According to r2SCAN, BaMgSe2O6 in R-3 has a mh* (harmonic average over directions) of 3.494 m_0.
According to TM, AlMoW2 in No. 131 has a density of states within about 0.2 eV of the Fermi energy of 0.426 states/eV per atom.
At the PBEsol level, MnAs2 in Pnnm shows a ρ of 7.395 g/cc, an average nearest-neighbour interatomic distance of 2.367 Å, a cell parameter a of 5.346 Å, a lattice parameter b of 6.036 Å, a c of 2.850 Å and a ⟨dNN⟩ (As site, 3-fold coordination) of 2.377 Å.
At the r2SCAN level, BaMg2O3 in No. 71 (P = 8 GPa) shows a cell parameter a of 3.524 Å, a lattice parameter b of 4.101 Å, a c of 10.34 Å, a ρ of 5.200 g/cc, an average nearest-neighbour interatomic distance of 2.108 Å and a shortest center-to-vertex distance in the Mg coordination polyhedron of 1.977 Å.
According to Hartree-Fock, AlCu2GaI8 in No. 5 has a bulk modulus B0 of 4 GPa.
According to PBEsol, Al2MgSe4 in No. 111 has a mean long-wavelength refractive index of 2.390 and an optical birefringence (extraordinary minus ordinary) of -0.084.
According to PBEsol, K3P in P63/mmc (+3.6% biaxial strain in the (0001) plane) has a calculated band gap Eg of 0.18 eV.
At the PBEsol+DMFT level, CoIr2Ni in No. 12 (-0.75% [100] uniaxial strain) shows a maximum PM-phase persistent d-shell moment of 0.823 Bohr magnetons, an instantaneous d-shell moment (maximum over sites) of 1.640 Bohr magnetons and a mass enhancement factor of 1.745.
According to SG4, Al3As2P in No. 119 (+1% isotropic strain within the (001) plane) has a strain-induced change in total energy of 1.444 meV/atom and an avg. in-plane stress (+ = tension) of 1.076 GPa.
According to PBEsol, AuCaSi in No. 51 (remark: without LO-TO splitting) has a maximum zone-center phonon frequency (no LO-TO splitting) of 445 cm⁻¹.
According to PBEsol+D3(BJ), Ba2BrH2I in No. 99 has an average volume per atom of 24.7 Å³/atom.
According to PBEsol, NbO6SnTa in No. 8 (+1% isotropic strain within the (001) plane) has a strain-induced change in total energy of 1.833 meV/atom and an avg. in-plane stress (+ = tension) of 2.038 GPa.
At the HSE06 level, MgTi2W in No. 123 shows a density of states within about 0.2 eV of the Fermi energy of 0.628 states/eV per atom and a mean Fermi speed of 2.939 10⁵ m/s.
Experiment gives CuV2O6 (P-1) an ordered moment of 0.72 μB (for Cu, assuming one of two possible magnetic structures, extrapolated to 0 K, by neutron diffraction, on a powder). According to HSE06, CuV2O6 (copper(II) metavanadate) in No. 2 (+1% [001] uniaxial strain) has a maximum spin magnetic moment on a single atom of 0.769 Bohr magnetons, a strain-induced change in total energy of 0.258 meV/atom and a σ (uniaxial, tension positive) of 0.670 GPa.
According to r2SCAN+SOC, CaSbZr in No. 129 has a ΔHf of -0.93 eV atom⁻¹.
At the DSH level, Ba2BiK2Sb in No. 115 (-1.5% isotropic strain within the (100) plane) shows a calculated band gap Eg of 1.90 eV.